Q: What does SOGGA give for a molybdenum atom occupying a tantalum lattice site in half-Heusler SnCoTa (1/8 substitution) (remark: doubtful: it includes the strain energy of another functional's geometry)?
A: The substitution energy is 1.50 eV.

Task: estimate the r2SCAN+rVV10 result for Li₃SbNi₂O₆ in C2/m.
Answer: largest spin moment on one atom 1.658 μB
Experimentally, Li3SbNi2O6 (C2/m) has an ordered moment of 1.62 μB (for Ni, at a low temperature, by neutron diffraction, on a powder).

Q: What does r2SCAN give for a lithium atom occupying a lead lattice site (site 2 of 3) in SnPb₃S₄ in P2₁/m (1/12 substitution) (remark: doubtful)?
A: The substitution energy is -0.71 eV.

Task: estimate the LDA result for P substituting for Ge in Y2GeO5 in C2/c (1 in 4).
Answer: calculated widest gap near the Fermi level 4.230 eV and calculated gap between filled and empty levels 0.000 eV

Task: estimate the r2SCAN result for a manganese atom occupying a cobalt lattice site (next to 9 Co and 3 Cu) in Cu₃Ni₂Co₃ in R3m (Mn doping level: 8.33%).
Answer: density of states within about 0.4 eV of the Fermi level 0.793 states/eV per atom, spin polarisation near the Fermi level -59.20 %, net spin moment of the cell 27.91 μB and largest spin moment on one atom 3.465 μB

Task: estimate the MS-B86bl result for an iridium atom occupying a rhodium lattice site in CoRh₂Hf₃ in P4/mmm (Ir doping level: 12.5%).
Answer: density of states within about 0.4 eV of the Fermi level 0.726 states/eV per atom, spin polarisation near the Fermi level 6.47 % and largest spin moment on one atom 1.462 μB

Task: estimate the HSE06 result for the (110) surface of Zr2NbBi in P4/mmm (15.5 Å film) (remark: doubtful: it includes the strain energy of another functional's geometry).
Answer: surface energy 1.38 J/m2

Task: estimate the r2SCAN result for ordered Hf₀.₂Ti₀.₈N in I4/mmm.
Answer: calculated band gap 0.00 eV

Task: estimate the rSCAN result for AgAu₅ in P-6m2 (remark: doubtful).
Answer: density of states within about 0.4 eV of the Fermi level 0.307 states/eV per atom

Q: What does SOGGA11 give for InZnRhSr in R3m (remark: doubtful: the average over energy may be far from the value at the Fermi level itself, and can even change the other way)?
A: The density of states within about 0.4 eV of the Fermi level is 0.555 states/eV per atom.

Task: estimate the PBEsol result for the (010) surface of Pd6Cu5Ge in Cmmm (12.6 Å film).
Answer: work function 4.91 eV

Task: estimate the r2SCAN result for Ga₃FeSc₄ in P4/mmm.
Answer: volume 17.7 Å³/atom

Task: estimate the HSE12s result for Pt4NiCu11 in Fmmm.
Answer: density of states within about 0.4 eV of the Fermi level 0.296 states/eV per atom

Task: estimate the LDA result for an isolated sheet of Sc₄C₂F₃ in P-3m1 (number of layers: 1).
Answer: work function 4.23 eV

Task: estimate the rev-vdW-DF2 result for a neutral Bi-on-Ti antisite (site 2 of 2) in Ti4InBiN2 in P-6m2 (32-atom cell, from the pure elements) (remark: doubtful: it includes the strain energy of another functional's geometry).
Answer: formation energy 5.22 eV

Task: estimate the r2SCAN result for Al substituting for Cd in CsCdBiBr6 in P312 (1 in 6).
Answer: lattice constant a 7.292 Å, lattice constant c 8.043 Å, mean distance from the doped site to its 6 nearest neighbours 2.516 Å and change in volume per atom -1.960 %

Q: What does HSE06 give for a boron atom occupying a zinc lattice site in copper zinc silicon selenide (Cu₂ZnSiSe₄) in Pmn2₁ (1/4 substitution)?
A: The calculated widest gap near the Fermi level is 0.992 eV and the calculated gap between filled and empty levels is 0.000 eV.
Measurements on undoped Cu2ZnSiSe4 (wurtz-stannite, Pmn21) find a band gap of 2.2 eV (300 K, indirect).

Task: estimate the LDA result for tantalum disulphide (TaS₂) in P4₂/mnm.
Answer: calculated band gap 0.00 eV

Task: estimate the r2SCAN result for an arsenic atom occupying a silicon lattice site in IrMoSi in Pnma (1/8 substitution).
Answer: lattice constant a 6.165 Å, lattice constant b 3.900 Å, lattice constant c 7.094 Å, mean distance from the doped site to its 9 nearest neighbours 2.592 Å and change in volume per atom 0.709 %

Task: estimate the PBEsol result for the Al₃Ag₄ (010) surface in Cm (5.9 Å thick layer).
Answer: density of states within about 0.2 eV of the Fermi level 0.344 states/eV per atom

Q: What does PET-OMat-S (machine-learned potential) give for GaGe₂Sb in I-42d?
A: The volume is 27.2 Å³/atom.

Q: What does PBEsol give for HgGeSe in P2₁/m?
A: The formation energy is -0.13 eV/atom.

Q: What does HSE06 give for the GaTl₂LiF₆ (11-20) surface in P-3m1 (5.9 Å thick layer)?
A: The surface energy is 0.06 J/m2.

Q: What does LAK give for the (110) surface of LiCaCoH6 in F-43m (7.1 Å film) (remark: doubtful: it includes the strain energy of another functional's geometry)?
A: The surface energy is 0.65 J/m2.

Task: estimate the HSEsol result for CoAl₁₃Nb₁₂ in Cm (small pair separation).
Answer: density of states within about 0.4 eV of the Fermi level 0.431 states/eV per atom

Q: What does r2SCAN+SOC give for the (100) surface of ZrRhCuSi2 in I-4m2 (7.5 Å film)?
A: The surface energy is 2.20 J/m2.

Task: estimate the LDA result for Pt₂Mo in Immm.
Answer: density of states within about 0.2 eV of the Fermi level 0.602 states/eV per atom and mean Fermi velocity 5.420 10⁵ m/s

Task: estimate the HSE06 result for a palladium atom occupying a nickel lattice site in Ga₇Ni₃ in Im-3m (1/12 substitution).
Answer: density of states within about 0.4 eV of the Fermi level 0.192 states/eV per atom

Task: estimate the PBEsol result for GaMn₂Mo in Fm-3m.
Answer: elastic Debye temperature 483.3 K

Q: What does r2SCAN give for a strontium atom occupying a scandium lattice site in AlScLa₂O₆ in P2₁/c (1/4 substitution)?
A: The substitution energy is 6.78 eV.

Q: What does HSE06 give for an oxygen atom occupying a nitrogen lattice site (site 7 of 7) in Al₂In₂Sc₃N₇ in R3m (O doping level: 3.57%)?
A: The calculated widest gap near the Fermi level is 1.950 eV and the calculated gap between filled and empty levels is 0.000 eV.

Q: What does r2SCAN give for Sn substituting for In in InGa2Al5N8 in P3m1 (1 in 4)?
A: The lattice constant a is 3.170 Å, the lattice constant c is 20.73 Å, the mean distance from the doped site to its 4 nearest neighbours is 2.096 Å and the change in volume per atom is 0.168 %.